[r2SCAN+U] NaV2F6 (P42nm): volume = 12.3 Å3/atom
[r2SCAN meta-GGA] Ba3Hf2SnO9 (P-3m1): volume = 14.4 Å3/atom
[DFT (PBE)] WOsB (Pnma): volume = 12.1 Å3/atom
[r2SCAN meta-GGA] CuFe2(CN)3 (Cmc21): volume = 11.4 Å3/atom
[r2SCAN meta-GGA] Ba3InS4Cl (I4/mcm): volume = 28.5 Å3/atom; vs experimental value: volume = 27.93 Å³/atom (296 K, diffraction)
[r2SCAN meta-GGA] Rb2TcOF4 (P4/mmm): volume = 18.9 Å3/atom
[r2SCAN meta-GGA] Ni3AlO3N (Pm-3m): volume = 8.8 Å3/atom
[r2SCAN meta-GGA] NaLuTaReO8 (I-4): volume = 12.4 Å3/atom